Computed values

compound & space group & system & theory & remark & result & measured \\
\hline
ilmenite NiO₃Ti & No. 148 & - & B1WC & not the ground state & net moment 0.40 μB/atom & saturation moment per atom = 0.446 μB (in a saturating field, 1.5 K, pulsed-field magnetisation) \\
BaGa₃Si & No. 107 & - & r2SCAN & - & phonon-limited resistivity at 300 K 14.2 μΩ cm & - \\
CdMg₅O₈Zn₂ & No. 123 & under an applied pressure of 5 GPa & GW (G₀W₀@r2SCAN) & - & computed band gap 2.80 eV & - \\
Mo & Im-3m & - & revTPSS & - & volume 15.6 Å³/atom & volume = 15.57 Å³/atom (diffraction) \\
CoCu₂La & No. 160 & - & PET-OMat-S (machine-learned potential) & without LO-TO splitting & top optical phonon 240 cm-1 & - \\
Se₄Sn₂Te₂Zr & No. 156 & - & LDA & doubtful: it includes the strain energy of another functional's geometry & energy of formation -0.53 eV/atom & - \\
CsF₈RbSb₂ & No. 5 & - & SevenNet-l3i5+D3(BJ) (machine-learned potential) & doubtful: it relaxed to a cell whose proportions differ from the given one's by over 8%; without LO-TO splitting & top optical phonon 541 cm-1 & - \\
AlAuS₂ & No. 122 & - & PET-MAD-S 1.6+D3(BJ) (machine-learned potential) & - & highest zone-centre vibration of the computed cell 449.0 cm⁻¹ & - \\